Computed values

[SevenNet-l3i5+D3(BJ) (machine-learned potential)] ordered Sn₀.₅Si₀.₅O₂ (F222): formation energy = -2.03 eV per atom
[DFT-PBEsol] AlGaO₃ (Cm): formation energy = -2.53 eV per atom
[DFT (LDA)] ordered Cd₀.₅Mg₀.₅S₀.₅Te₀.₅ (P3m1) (remark: doubtful: it includes the strain energy of another functional's geometry): formation energy = -0.76 eV per atom
[SevenNet-l3i5+D3(BJ) (machine-learned potential)] Bi5SbTe9 (Cm): formation energy = -0.23 eV per atom
[DFT-PBEsol] FeB-type titanium monosilicide: formation energy = -0.86 eV per atom; vs measured: formation enthalpy -145 kJ/mol (direct reaction calorimetry)
[DFT-r2SCAN] LuAsO4 (I41/amd): formation energy = -2.59 eV per atom
[PW91] Ge₂MoSi₄W₂ (C2): formation energy = -0.13 eV per atom
[DFT-PBEsol] spinel magnesium chromite (remark: not the ground state): formation energy = -2.26 eV per atom; vs measured: formation enthalpy -1783.6 kJ/mol, or -2.6408 eV/atom (picrochromite, 298.15 K)
[MACE-MPA-0 (machine-learned potential)] AsGa₂In₄P₅ (Cm): formation energy = -0.29 eV per atom
[DFT (LDA)] BrCl₅Cs₂Ti (I4mm): formation energy = -2.05 eV per atom
[DFT-r2SCAN] yttrium chloride (YCl₃) (P6₃/m) (remark: doubtful: it includes the strain energy of another functional's geometry): formation energy = -2.62 eV per atom; vs measured: YCl3 (monoclinic, C2/m): formation enthalpy -1000 kJ/mol (298 K)
[PET-OMat-S (machine-learned potential)] CrFe₂NiTi₄ (R3m): formation energy = -0.30 eV per atom
[DFT (LDA)] bismuth bromide (BiBr₃) (C2/m) (remark: doubtful: it includes the strain energy of another functional's geometry): formation energy = -1.01 eV per atom; vs measured: BiBr3 (P21/c): formation enthalpy -276 kJ/mol, or -0.715 eV per atom (at 298 K)
[MACE-MPA-0 (machine-learned potential)] Al₅Ni₂ (R3̄m): formation energy = -0.26 eV per atom
[DFT-PBEsol] CdHgSSe (R3m): formation energy = -0.41 eV per atom
[r2SCAN+rVV10] MnP-type NiSi (Pnma): formation energy = -0.49 eV per atom; vs measured: formation enthalpy -86.3 kJ/mol